Calculated properties

[TPSS] cubic ZrMg4N4 (space group P-43m): calculated direct gap E_g,dir = 2.807 eV
[PBEsol] trigonal PbCdAu3 (space group P3m1): cell volume per atom = 21.5 A^3/atom
[PBEsol] tetragonal TiZnCu2S4 (space group I-42m): calculated energy band gap = 0.60 eV
[MS2] PtCu3 (space group C2/m), -2.25% biaxial strain in the (100) plane: calculated energy band gap = 0.00 eV [experimental value: unstrained PtCu3 (disordered fcc (A1), Fm-3m): band gap = 0 eV (metallic, no gap)]
[SevenNet-0 (machine-learned potential)] L11 PtCo, -1.5% uniaxial strain along [0001]: cell volume per atom = 13.6 A^3/atom [experimental value: unstrained PtCo (P4/mmm): volume = 13.34 Å³/atom (diffraction)]
[MACE-MPA-0 (machine-learned potential)] Ni4GeSi3 (space group Amm2): cell volume per atom = 12.0 A^3/atom
[PBE] InGaNAs (space group P3m1): ΔE_f = 0.17 eV per atom
[rev-vdW-DF2] trigonal GeBi3SbTe7 (space group P3m1), at 2 GPa (remark: doubtful: the gap is so narrow that the bands may be inverted): hole effective mass (harmonic mean over directions) = 0.040 m_0